Simulation summary

ordered Ga1.5Al0.5O3 [Cm] (+2% uniaxial strain along [010]) was studied in HSE06@PBE, where its calculated smallest direct gap equals 4.420 eV. Experiment gives Ga1.5Al0.5O3 (alloy, monoclinic beta, C2/m) a band gap of 5.15 eV (film, XPS energy loss onset).